Rb2NaMoF6 (Fm-3m): calculated and measured properties

Volume. Calculations give 15.99 Å³/atom with r2SCAN+U, 15.91 Å³/atom with r2SCAN meta-GGA, 16.89 Å³/atom with DFT (PBE) and 15.9 Å³/atom with DFT (PBEsol). Measurements give 16.08 Å³/atom (diffraction).

Density. Calculations give 4.19 g/cm³ with r2SCAN+U, 4.21 g/cm³ with r2SCAN meta-GGA, 3.97 g/cm³ with DFT (PBE) and 4.22 g/cm³ with DFT (PBEsol). Measurements give 4.13 g/cm³ (elpasolite, powder).